MoIr$_{4}$Al$_{3}$ [P4/mmm, no. 123] was studied in PBEsol (remark: without LO-TO splitting), where its highest phonon wavenumber at q = 0 (without LO–TO splitting) equals 372 cm^-1.

Within LDA, SnGe3Si6 [Imm2] is found to have an average volume per atom of 21.3 Å^3/atom.

Mg$_{2}$CdSe$_{3}$ [Cc, no. 9] was studied in PBEsol+D3 (remark: doubtful: it includes the strain energy of another functional's geometry), where its ΔE$_{f}$ equals -0.98 eV per atom.

Within r2SCAN, Rb$_{2}$AuCuSe$_{2}$ [C2/m, no. 12] is found to have a ρ$_{calc}$ of 4.750 g/cm³, a mean nearest-neighbor separation of 2.706 Å, a lattice constant a of 15.28 Å, a b-axis lattice constant of 5.126 Å, a lattice parameter c of 5.261 Å and a β (conventional cell) of 91.12 degrees.

Within r2SCAN+D3(BJ), NaRhF6 [R-3] (-2.4% biaxial strain in the (0001) plane) is found to have an average volume per atom of 13.2 Å^3/atom.

Within r2SCAN+SOC, Y$_{2}$InSe [R-3m, no. 166] is found to have an average volume per atom of 26.6 Å^3/atom.

VCoSi [F-43m, no. 216] was studied in PET-OMat-S (machine-learned potential), where its ΔE$_{f}$ equals -0.54 eV per atom.

KLi$_{2}$SbS$_{4}$ [I-42m, no. 121] was studied in HSE06, where its computed band gap E$_{g}$ equals 3.30 eV.

NbNi$_{3}$ [P6$_{3}$/mmc, no. 194] was studied in SCAN, where its ΔE$_{f}$ equals -0.28 eV per atom. As measured, NbNi3 (Pmmn) has a formation enthalpy of -130 kJ/mol (give or take 0.049, by calorimetry).

In2O3 [Pbcn] (+3% biaxial strain in the (010) plane) was studied in HSE06, where its computed band gap E$_{g}$ equals 2.23 eV. When unstrained In2O3 (cubic, Ia-3) is measured, the band gap is 2.6 eV (indirect, forbidden).

MnFeZn$_{4}$ [P4/mmm, no. 123] (+0.8% uniaxial strain along [100]) was studied in r2SCAN, where its density of electronic states g(E) within roughly 0.2 eV on either side of the Fermi level equals 0.440 states/eV per atom, its spin polarization around the Fermi energy equals -45.67 %, its maximum local spin moment equals 3.902 Bohr magnetons, its energy difference ΔE with respect to the unstrained lattice equals 0.292 meV per atom and its uniaxial normal stress (compression negative) equals 1.041 GPa.

HfPd6Zn [P4/mmm] (+1.5% biaxial strain in the (001) plane) was studied in LDA, where its computed band gap E$_{g}$ equals 0.00 eV.

B1 zirconium monocarbide (+1% uniaxial strain along [111]) was studied in HSEsol, where its average volume per atom equals 12.8 Å^3/atom. When unstrained ZrC (Fm-3m) is measured, the volume is 12.98 Å³/atom (298 K, diffraction).

CdBiSbF$_{8}$ [Cm, no. 8] was studied in PET-MAD-S 1.6+D3(BJ) (machine-learned potential), where its average volume per atom equals 15.1 Å^3/atom.

Within HSE06, WMoRuPt [Ama2, no. 40] is found to have a density of electronic states g(E) within roughly 0.2 eV on either side of the Fermi level of 0.353 states/eV per atom.

Ni$_{7}$Ge [Fm-3m, no. 225] (+1.2% biaxial strain in the (001) plane) was studied in r2SCAN+rVV10, where its average volume per atom equals 10.8 Å^3/atom.

TaTi2S5Se [P3m1] was studied in HSE06+D3(BJ), where its average volume per atom equals 18.4 Å^3/atom.

Ag2BeBr4 [I-42m] was studied in PBEsol, where its θ$_{D}$ from elastic constants equals 113.9 K.

Nb$_{3}$Mo$_{3}$PtAl [R3, no. 146] was studied in MACE-MPA-0 (machine-learned potential), where its C$_{44}$ equals 109.0 GPa, its Poisson's ratio (Hill) equals 0.309, its longitudinal acoustic velocity (polycrystalline average) equals 5.660 km s⁻¹, its speed of sound (shear waves, polycrystal) equals 2.974 km s⁻¹ and its θ$_{D}$ from elastic constants equals 388.4 K.

Cd$_{2}$ZnSSe$_{2}$ [P3m1, no. 156] was studied in LAK, where its computed band gap E$_{g}$ equals 1.63 eV.

Within r2SCAN, Rb3SeO4H [P-43m] (on the lattice of Cs3SeO4H) is found to have a lowest optical phonon frequency at Γ (imaginary shown as negative) of 41.93 cm^-1, a ⟨ε$_{∞}$⟩ of 2.261, a polarization-averaged long-wavelength refractive index of 1.504 and an optical birefringence (extraordinary minus ordinary) of 0.000.

V$_{4}$CN$_{3}$ [P2/m, no. 10] was studied in r2SCAN, where its density of electronic states g(E) within roughly 0.2 eV on either side of the Fermi level equals 0.519 states/eV per atom.

V$_{4}$MoAl [P4/mmm, no. 123] (at 4 GPa) was studied in PBEsol, where its lowest optical phonon frequency at Γ (imaginary shown as negative) equals 105.3 cm^-1.

Within PBEsol, Al4GaInP2Sb4 [No. 8] (remark: doubtful) is found to have an electron effective mass of 0.19 m_0.

CaCuGa$_{6}$ [P4/mmm, no. 123] was studied in PBEsol (remark: without LO-TO splitting), where its highest phonon wavenumber at q = 0 (without LO–TO splitting) equals 261 cm^-1.

ZrPd$_{2}$Au [Fmmm, no. 69] was studied in PBEsol, where its density of electronic states g(E) within roughly 0.4 eV on either side of the Fermi level equals 0.329 states/eV per atom.

Nb$_{2}$IrCo$_{3}$ [R-3m, no. 166] was studied in PET-OMat-S (machine-learned potential), where its bulk elastic modulus equals 230 GPa.

Y$_{3}$Ir$_{2}$Pd [P4/mmm, no. 123] was studied in PBEsol, where its intrinsic resistivity at 300 K equals 11.1 μΩ cm.

Within r2SCAN, Lu$_{3}$GaSiGe$_{3}$O$_{14}$ [C2/m, no. 12] is found to have an electron effective mass of 0.39 m_0.

Within rVV10, La$_{4}$AsPCl$_{4}$ [C2/m, no. 12] (remark: without LO-TO splitting) is found to have a highest phonon wavenumber at q = 0 (without LO–TO splitting) of 262 cm^-1.

Within rev-vdW-DF2, NbTiSiGe$_{3}$ [C2, no. 5] (remark: doubtful: it includes the strain energy of another functional's geometry) is found to have a ΔE$_{f}$ of -0.34 eV per atom.

TiAuAl [Immm, no. 71] was studied in r2SCAN, where its average volume per atom equals 16.2 Å^3/atom.